Cu2Nb2O7 (space group P-1) was studied in r²SCAN+U, from the elastic constants, where its v_L (polycrystal) equals 5.03 km s⁻¹, its transverse elastic wave velocity v_t of the polycrystalline material equals 2.74 km s⁻¹ and its Θ_D (elastic) equals 374 K. Ca3In2O6 (space group Pmc21) was studied in r²SCAN, from the elastic constants, where its v_L (polycrystal) equals 6.36 km s⁻¹, its transverse elastic wave velocity v_t of the polycrystalline material equals 3.44 km s⁻¹ and its Θ_D (elastic) equals 479 K. Within r²SCAN, from the elastic constants, MgTiN2 (space group P2/c) is found to have a v_L (polycrystal) of 9.90 km s⁻¹, a transverse elastic wave velocity v_t of the polycrystalline material of 6.21 km s⁻¹ and a Θ_D (elastic) of 947 K. Within r²SCAN, from the elastic constants, Ca6TiO8 (space group Fm-3m) is found to have a v_L (polycrystal) of 8.13 km s⁻¹, a transverse elastic wave velocity v_t of the polycrystalline material of 4.85 km s⁻¹ and a Θ_D (elastic) of 664 K. Within r²SCAN, from the elastic constants, MgBe2Te3 (space group Cmc21) is found to have a v_L (polycrystal) of 4.38 km s⁻¹, a transverse elastic wave velocity v_t of the polycrystalline material of 2.45 km s⁻¹ and a Θ_D (elastic) of 274 K. AgMn(PO4)2 (space group P21/c) was studied in r²SCAN+U, from the elastic constants, where its v_L (polycrystal) equals 5.89 km s⁻¹, its transverse elastic wave velocity v_t of the polycrystalline material equals 3.34 km s⁻¹ and its Θ_D (elastic) equals 471 K. LiNiVO4 (space group P4322) was studied in r²SCAN+U, from the elastic constants, where its v_L (polycrystal) equals 7.29 km s⁻¹, its transverse elastic wave velocity v_t of the polycrystalline material equals 4.08 km s⁻¹ and its Θ_D (elastic) equals 631 K. In experiments on BaSi2 (Pnma), the longitudinal speed of sound is 4.1 km/s (measured sound velocity) and the Debye temperature is 260 K. Within r²SCAN, from the elastic constants, orthorhombic BaSi2 is found to have a v_L (polycrystal) of 4.11 km s⁻¹, a transverse elastic wave velocity v_t of the polycrystalline material of 2.38 km s⁻¹ and a Θ_D (elastic) of 254 K. Li2PdO3 (space group C2/m) was studied in r²SCAN, from the elastic constants, where its v_L (polycrystal) equals 6.30 km s⁻¹, its transverse elastic wave velocity v_t of the polycrystalline material equals 3.58 km s⁻¹ and its Θ_D (elastic) equals 566 K. AcBi (space group Fm-3m) was studied in r²SCAN, from the elastic constants, where its v_L (polycrystal) equals 3.13 km s⁻¹, its transverse elastic wave velocity v_t of the polycrystalline material equals 1.82 km s⁻¹ and its Θ_D (elastic) equals 171 K. InAlO3 (space group P63/mmc) was studied in r²SCAN, from the elastic constants, where its v_L (polycrystal) equals 7.65 km s⁻¹, its transverse elastic wave velocity v_t of the polycrystalline material equals 4.13 km s⁻¹ and its Θ_D (elastic) equals 617 K. FeV3(PO4)6 (space group R3) was studied in r²SCAN+U, from the elastic constants, where its v_L (polycrystal) equals 6.36 km s⁻¹, its transverse elastic wave velocity v_t of the polycrystalline material equals 3.83 km s⁻¹ and its Θ_D (elastic) equals 538 K. Lu2Sn2O7 (space group Fd-3m) was studied in r²SCAN, from the elastic constants, where its v_L (polycrystal) equals 6.25 km s⁻¹, its transverse elastic wave velocity v_t of the polycrystalline material equals 3.51 km s⁻¹ and its Θ_D (elastic) equals 502 K. Lu4Hf3O12 (space group P-1) was studied in r²SCAN, from the elastic constants, where its v_L (polycrystal) equals 5.46 km s⁻¹, its transverse elastic wave velocity v_t of the polycrystalline material equals 2.90 km s⁻¹ and its Θ_D (elastic) equals 412 K. Within r²SCAN, from the elastic constants, Ag4Bi2O5 (space group Pnna) is found to have a v_L (polycrystal) of 2.79 km s⁻¹, a transverse elastic wave velocity v_t of the polycrystalline material of 1.47 km s⁻¹ and a Θ_D (elastic) of 189 K. Within r²SCAN, from the elastic constants, PKU-5 (Al4B6O15) is found to have a v_L (polycrystal) of 8.86 km s⁻¹, a transverse elastic wave velocity v_t of the polycrystalline material of 5.35 km s⁻¹ and a Θ_D (elastic) of 803 K. hafnon (HfSiO4) was studied in r²SCAN, from the elastic constants, where its v_L (polycrystal) equals 7.49 km s⁻¹, its transverse elastic wave velocity v_t of the polycrystalline material equals 4.06 km s⁻¹ and its Θ_D (elastic) equals 602 K. Within r²SCAN+rVV10, from the elastic constants, ZnPt3O6 (space group Cmmm) is found to have a v_L (polycrystal) of 5.34 km s⁻¹, a transverse elastic wave velocity v_t of the polycrystalline material of 2.46 km s⁻¹ and a Θ_D (elastic) of 364 K.